optB88-vdW gives La4Cu6MnS10 [P-1] a net spin moment of 0.2 μB per atom. DFT-r2SCAN predicts that GdPt [Pnma] has a net spin moment of 3.6 μB per atom. Measurements on GdPt (Pnma) find a saturation moment per atom of 3.35 μB (polycrystal, 4.2 K, spontaneous magnetization). rev-vdW-DF2 predicts that B2 TiCo [Pm-3m] has a net spin moment of 0.4 μB per atom. r2SCAN+rVV10 predicts that diiron arsenide (Fe2As) [P4/nmm] (remark: in its own antiferromagnetic order) has a net spin moment of 0.0 μB per atom. B3LYP gives barium nickel tungstate (Ba2NiWO6) [Fm-3m] (remark: in its own antiferromagnetic order) a net spin moment of 0.0 μB per atom. rev-vdW-DF2 gives hexagonal Laves phase GdRu2 a net spin moment of 2.3 μB per atom. When GdRu2 (P63/mmc) is measured, the saturation moment per atom is 2.12 μB (C14). revPBE predicts that TlAgSe2 [P-31m] has a net spin moment of 0.0 μB per atom. PBE+D3 predicts that EuZn2P2 [P-3m1] has a net spin moment of 1.4 μB per atom. In the lab, it shows a saturation moment per atom of 1.4 μB (trigonal anti-La2O3 (CaAl2Si2) type, single crystal, in a saturating field, magnetisation versus field). rVV10 predicts that EuCdGeSe4 [Ama2] (remark: in its own antiferromagnetic order) has a net spin moment of 0.0 μB per atom. r2SCAN0 gives B2 HfRu [Pm-3m] a net spin moment of 0.0 μB per atom. PBE+U predicts that NaV2O5 [Pmmn] (remark: in its own antiferromagnetic order) has a net spin moment of 0.0 μB per atom. HSEsol predicts that Ce2O3 [P-3m1] (remark: in its own antiferromagnetic order) has a net spin moment of 0.0 μB per atom. r2SCAN0 predicts that O'3-NaNiO2 [C2/m] (remark: in its own antiferromagnetic order) has a net spin moment of 0.0 μB per atom. PBE+D3 predicts that θ-Fe4Al13 [C2/m] has a net spin moment of 0.0 μB per atom. rVV10 predicts that D03-ordered triiron aluminide has a net spin moment of 1.5 μB per atom. In experiments on it, the saturation moment per atom is 1.3 μB. PBE+U gives gadolinium orthovanadate (GdVO4) [I41/amd] (remark: in its own antiferromagnetic order) a net spin moment of 0.0 μB per atom. DFT-PBE gives CsGdHgSe3 [Cmcm] (remark: in its own antiferromagnetic order) a net spin moment of 0.0 μB per atom. DFT-PBEsol predicts that lacunar spinel AlV4S8 [F-43m] has a net spin moment of 0.0 μB per atom. r2SCAN0 predicts that spinel LiTi2O4 [Fd-3m] has a net spin moment of 0.1 μB per atom. optB86b-vdW gives TbIG garnet (remark: 4f moments left out) a net spin moment of 0.2 μB per atom. As measured, it has a saturation moment per atom of 0.91 μB (garnet). r2SCAN+D3 predicts that hexagonal Mn5Si3 [P63/mcm] has a net spin moment of 1.7 μB per atom. RPBE gives A15 Nb3Pb a net spin moment of 0.0 μB per atom. revPBE+D3 predicts that Mn3B4 [Immm] has a net spin moment of 0.3 μB per atom. revPBE+D3 predicts that orthorhombic perovskite NaOsO3 (remark: in its own antiferromagnetic order) has a net spin moment of 0.0 μB per atom.